DFT results

zinc-blende BeSe (space group F-43m)
functional: r²SCAN
V/N: 17.2 A^3/atom

cubic Sr (space group No. 225)
functional: PBEsol
V/N: 51.8 A^3/atom
observed: volume = 56.32 Å³/atom (diffraction)

alpha-GeTe (space group No. 160), at 1 GPa
functional: MACE-MPA-0 (machine-learned potential)
V/N: 27.6 A^3/atom
observed: GeTe (Fm-3m) at ambient pressure: volume = 26.81 Å³/atom (diffraction)

B2 YZn (space group Pm-3m)
functional: PBEsol
V/N: 21.8 A^3/atom
observed: volume = 22.56 Å³/atom (diffraction)

purple plague (AuAl$_{2}$)
functional: PBE+D3
V/N: 17.8 A^3/atom
observed: volume = 18.00 Å³/atom (diffraction)

cubic ScCl$_{3}$ (space group No. 221)
functional: AM05
V/N: 30.2 A^3/atom
observed: ScCl3 (R-3): volume = 26.11 Å³/atom (293 K, diffraction)

rock-salt PbSe (space group Fm-3m), +0.75% biaxial strain in the (001) plane
functional: r²SCAN
V/N: 29.8 A^3/atom
observed: unstrained PbSe (Fm-3m): volume = 28.71 Å³/atom (diffraction)

BeZnS2 (space group P3m1), -1.5% biaxial strain in the (0001) plane
functional: PBE
V/N: 16.9 A^3/atom

LaAlGe (space group P4/nmm)
functional: PBEsol
V/N: 22.3 A^3/atom
observed: LaAlGe (I41md): volume = 23.23 Å³/atom (diffraction)

diamond-cubic Ge, at 4 GPa
functional: SCAN
V/N: 21.7 A^3/atom
observed: Ge (Fd-3m) at ambient pressure: volume = 22.63 Å³/atom (298 K, diffraction)

antifluorite Rb$_{2}$Se (space group No. 225)
functional: PBEsol
V/N: 41.7 A^3/atom
observed: volume = 42.97 Å³/atom (diffraction)

hexagonal diamond Si (space group No. 194), +1% [11-20] uniaxial strain
functional: MACE-MPA-0 (machine-learned potential)
V/N: 20.7 A^3/atom
observed: unstrained Si (Fd-3m): volume = 20.02 Å³/atom (298 K, diffraction)